First-principles data

Q: What does r2SCAN meta-GGA give for V2Re7 [P-3m1] (biaxial ε∥ = -2.4%, (0001) plane)?
A: The cell parameter a is 4.233 Å, the lattice parameter c is 8.133 Å, the volumetric mass density is 18.49 g/cc, the mean nearest-neighbour distance is 2.580 Å, the longest center-to-vertex distance in the V coordination polyhedron is 2.731 Å and the strain along the (0001) plane normal is 2.184 %.

Q: What does rVV10 give for CCl3F3Ge [C2/m]?
A: The hole eff. mass (directional harmonic avg.) is 2.676 m_e.

Task: estimate the DFT-LDA result for NbIr4Al [F-43m].
Answer: electronic density of states near the Fermi level (within about 0.2 eV) 0.857 states/eV per atom

Q: What does DFT (PBEsol) give for KMnF3 [I4/mcm] (-1.5% uniaxial strain along [001]) (remark: not the ground state)?
A: The largest single-site spin moment (m_max) is 4.561 Bohr magnetons, the magnetocrystalline anisotropy energy E_MCA (positive favors an easy axis) is 0.001 meV atom⁻¹, the MAE per unit volume (positive for easy-axis anisotropy) is 0.011 MJ/m³, the orbital magnetic moment μL of the most magnetic species is 0.000 Bohr magnetons, the strain energy is 1.088 meV atom⁻¹ and the σ_uniaxial (tensile > 0) is -1.466 GPa.
Experiment gives KMnF3 (Pnma) an ordered moment of 4.8 μB (for Mn, give or take 0.2, at 10 K, by neutron diffraction, on a powder).

Task: estimate the vdW-DF3-opt2 result for W3Co2Al3 [P-62m].
Answer: cell volume per atom 14.3 Å³/atom

Task: estimate the DFT (PBEsol) result for Na2TaVS4 [P-62m] (remark: doubtful: two programs disagree under PBEsol).
Answer: median photon energy of the optical transitions 2.922 eV

Q: What does r²SCAN+D3(BJ) give for ordered HfS1.5Se0.5 [Pm]?
A: The cell volume per atom is 23.0 Å³/atom.

Task: estimate the r2SCAN meta-GGA result for Ba2RuHgO6 [Fm-3m].
Answer: cell volume per atom 14.8 Å³/atom

Q: What does BEEF-vdW give for NaAcPb2S4 [Cmme] (remark: doubtful: it includes the strain energy of another functional's geometry)?
A: The formation energy from the elements is -1.27 eV atom⁻¹.

Task: estimate the r2SCAN meta-GGA result for Sb2Te3 (antimony telluride) [R-3c] (ε_[1-100] = -2%, uniaxial).
Answer: cell volume per atom 39.1 Å³/atom
Experimentally, unstrained Sb2Te3 (R-3m) has a volume of 31.97 Å³/atom (302 K, diffraction).

Q: What does r2SCAN meta-GGA give for Cd3HgS3Te [P3m1] (at 4 GPa)?
A: The calculated bandgap is 0.00 eV.

Q: What does optB88-vdW give for TiFeO3 [R3c]?
A: The electronic density of states near the Fermi level (within about 0.2 eV) is 0.535 states/eV per atom, the spin polarisation in the vicinity of the Fermi level is -100 % and the largest single-site spin moment (m_max) is 3.576 Bohr magnetons.
When TiFeO3 (ilmenite, R-3) is measured, the ordered moment is 4 μB (for Fe).

Task: estimate the PET-OMAD-S (machine-learned potential) result for Hf6C3N [C2].
Answer: cell volume per atom 14.5 Å³/atom

Task: estimate the TPSS result for Sc3Ga2Al3P8 [Cmm2] (biaxial ε∥ = -1.6%, (001) plane) (remark: doubtful).
Answer: hole eff. mass (directional harmonic avg.) 1.368 m_e

Task: estimate the DFT (PBEsol) result for Lu6WO12 [R-3] (remark: doubtful).
Answer: electron effective mass m* 4.13 m_e

Task: estimate the HSE06 hybrid DFT result for HfGe2 (hafnium digermanide) [P6/mmm] (remark: doubtful: it includes the strain energy of another functional's geometry).
Answer: formation energy from the elements 0.10 eV atom⁻¹

Q: What does r2SCAN meta-GGA give for AuCu2GaS4 [Ama2]?
A: The volumetric mass density is 5.673 g/cc, the mean nearest-neighbour distance is 2.285 Å, the cell parameter a is 7.463 Å, the cell parameter along the b axis is 7.480 Å and the lattice parameter c is 10.95 Å.

Q: What does TM give for Cd5ZnSSe5 [P3m1] (biaxial ε∥ = -1%, (0001) plane)?
A: The calculated smallest direct gap is 0.754 eV.

Task: estimate the PET-MAD-S 1.6 (machine-learned potential) result for Cu2ZnGeS4 (copper zinc germanium sulfide) [Aem2].
Answer: cell volume per atom 18.6 Å³/atom

Q: What does GAM give for InSc3N4 [Imm2]?
A: The hole eff. mass (directional harmonic avg.) is 0.458 m_e.

Q: What does SevenNet-0 (machine-learned potential) give for ZnRhCo2C [P4/mmm]?
A: The softest optical mode frequency at q = 0 (negative if unstable) is -215.8 1/cm.

Q: What does HSE06+BSE give for Na5InF8 [I-4]?
A: The median photon energy of the optical transitions is 11.72 eV.

Q: What does DFT (PBEsol) give for MgMoF6 [P-31c] (biaxial ε∥ = -0.8%, (0001) plane)?
A: The cell volume per atom is 12.9 Å³/atom.

Task: estimate the OFR2 result for CaInAlSe4 [I-4] (biaxial ε∥ = -2%, (100) plane).
Answer: electron effective mass m* 0.29 m_e

Task: estimate the HSE06 hybrid DFT result for ordered PbCd2Se1.5Te1.5 [Cm] (at 1.5 gigapascals).
Answer: electron effective mass m* 0.39 m_e

Q: What does DFT (PBEsol) give for AgIrPt4Al8 [P2/m]?
A: The calculated bandgap is 0.00 eV.

Q: What does MACE-MPA-0 (machine-learned potential) give for BaSr2Ti3O9 [P4/mmm] (biaxial ε∥ = +2%, (100) plane)?
A: The cell volume per atom is 12.9 Å³/atom.

Q: What does DD-RSH-CAM give for Cs2SiCl5Br [I4mm]?
A: The calculated bandgap is 5.94 eV.

Task: estimate the BEEF-vdW result for Rb2CdPbTe4 [I-42m].
Answer: cell volume per atom 40.0 Å³/atom

Q: What does HSE06 hybrid DFT give for Cu2PbSe2Te [Imm2]?
A: The calculated bandgap is 0.00 eV.

Task: estimate the PBEsol+SOC result for TaNi7 [P-6m2].
Answer: electronic density of states near the Fermi level (within about 0.2 eV) 1.377 states/eV per atom

Q: What does DFT-LDA give for Ni8Zn [I4/mmm] (ε_[110] = +2%, uniaxial)?
A: The electronic density of states near the Fermi level (within about 0.2 eV) is 1.669 states/eV per atom, the spin polarisation in the vicinity of the Fermi level is -63.97 % and the largest single-site spin moment (m_max) is 0.469 Bohr magnetons.